First-principles data

- hafnium germanate [Cmmm]: PET-MAD-S 1.6 (machine-learned potential) B_0 237 GPa; vs observed: HfGeO4 (I41/a): bulk modulus 242 GPa (high-pressure angle-dispersive powder X-ray diffraction)
- Co3Ir2Si10 [R-3m]: PET-OMat-S (machine-learned potential) B_0 152 GPa
- tellurium [C2/m]: PBE+D3(BJ) B_0 50 GPa; vs observed: Te (P3121): bulk modulus 24 GPa
- Co3Ni2Si10 [C2/m]: PET-OMat-S (machine-learned potential) B_0 152 GPa
- ScIn2AlO6 [R3]: MACE-MPA-0+D3(BJ) (machine-learned potential) B_0 176 GPa
- CrTaNbC3 [P3m1]: MACE-MPA-0 (machine-learned potential) B_0 308 GPa
- Ti2PdPtSi4 [Pm]: MACE-MPA-0 (machine-learned potential) (remark: doubtful: it relaxed to a cell whose proportions differ from the given one's by over 8%) B_0 109 GPa
- hafnium disulfide [Fd-3m]: DFT (PBEsol) B_0 46 GPa; vs observed: HfS2 (P-3m1): bulk modulus 31.9 GPa
- germanium-I: Tersoff (force field) B_0 76 GPa; vs observed: bulk modulus 75 GPa (4-coordinated)
- Li2ZnSnS4 [I-42m]: MACE-MPA-0 (machine-learned potential) B_0 40 GPa
- ScYAl2N4 [P-42m]: PET-OMAD-S+D3(BJ) (machine-learned potential) B_0 163 GPa
- B2 nickel monosilicide [Pm-3m]: DFT (PBE) B_0 175 GPa; vs observed: NiSi (Pnma): bulk modulus 165 GPa (powder, 300 K, synchrotron X-ray diffraction in a diamond anvil cell)
- lanthanum gallate [Pm-3m]: DFT (PBE) B_0 177 GPa; vs observed: LaGaO3 (Pnma): bulk modulus 165 GPa (second-order Birch-Murnaghan fit to published V-P data)
- MnSeTe [P21/c]: PET-OMat-S (machine-learned potential) B_0 96 GPa
- C4Si [R-3m]: GFN1-xTB (tight binding) B_0 335 GPa
- Mo4S3Te5 [P3m1]: rVV10 B_0 47 GPa
- half-Heusler YPdSb [F-43m]: SevenNet-l3i5+D3(BJ) (machine-learned potential) B_0 92 GPa
- KSrNbTaO6 [F-43m]: MACE-MPA-0 (machine-learned potential) B_0 168 GPa
- Sr2GaVO6 [P4/mmm]: PET-OMat-S (machine-learned potential) B_0 149 GPa
- ScGa2N3 [P3m1]: DFT-LDA B_0 181 GPa
- GaInAsN [R3m]: PET-OMAD-S (machine-learned potential) B_0 74 GPa
- Na3Cl2Br [Immm]: DFT (PBE) B_0 23 GPa
- hcp copper: r2SCAN meta-GGA B_0 161 GPa; vs observed: Cu (Fm-3m): bulk modulus 140 GPa (cold-drawn)
- Ga3PAs2 [P3m1]: PET-MAD-S 1.6+D3(BJ) (machine-learned potential) B_0 70 GPa
- Fe3CoNi3 [Cm]: EAM (force field) B_0 146 GPa
- L12 YAl3 [Pm-3m]: DFT (PBEsol) B_0 82 GPa
- Ga2CO [P3m1]: SevenNet-l3i5 (machine-learned potential) B_0 134 GPa
- Cu2NiSn [F-43m]: PET-OMat-S (machine-learned potential) B_0 128 GPa
- CuAu-type InGaAs2: PET-OMat-S (machine-learned potential) B_0 52 GPa
- CsCl-type thallium(I) bromide [Pm-3m]: DFT (PBEsol) B_0 27 GPa; vs observed: bulk modulus 22.4 GPa (adiabatic)
- Pt2BC2 [I4/mmm]: SevenNet-l3i5 (machine-learned potential) B_0 258 GPa
- rock-salt germanium selenide [Fm-3m]: DFT-LDA B_0 70 GPa; vs observed: GeSe (Pnma): bulk modulus 37.9 GPa